DFT results

| compound | symmetry | system | functional | calculated electronic band gap [eV] | experimental value |
|---|---|---|---|---|---|
| (110)-oriented InBN2 surface | I-42d | 7.9 Å thick | HSEsol | 1.82 | - |
| Li4CuNBr2 | Immm | - | HSE06 | 2.42 | - |
| (110)-oriented Ti2MoSb surface | P4/mmm | 4.8 Å thick | HSE06 | 0.00 | - |
| (100)-oriented ordered InP0.4As0.6 surface | C2 | 19.0 Å thick | HSE06 | 1.30 | InP0.4As0.6 (alloy, F-43m): band gap 0.79 eV (film, 77 K, photoluminescence) |
| (100)-oriented ZrGaSe surface | P4/nmm | 7.3 Å thick | HISS | 0.00 | - |
| Ti2NbSn | Cmcm | - | r2SCAN | 0.00 | - |
| PdCo3SiGe3 | Cm | - | HSE06 | 0.00 | - |
| (110)-oriented RhPdZnGa surface | P4mm | 6.4 Å thick | HSE06 | 0.00 | - |
| (010)-oriented SrLaGa2 surface | P21/m | 8.7 Å thick | r2SCAN | 0.00 | - |
| YGaCu2O4 | Imm2 | - | GW (G0W0 from PBEsol) | 2.31 | - |
| Rb2Na4AsP | Pmm2 | - | HLE16 | 1.13 | - |
| zinc metagermanate (ZnGeO3) | Pnma | (001)-oriented surface, 7.5 Å thick | LDA | 1.49 | - |
| Cs2NiBr5 | I4mm | - | r2SCAN+rVV10 | 0.57 | - |
| NiCu4Al5 | P4/mmm | - | mBEEF | 0.00 | - |
| Mg5BeNiO8 | Immm | - | HSE06 | 3.25 | - |
| MgCdSe2 | Cm | - | N12 | 1.54 | - |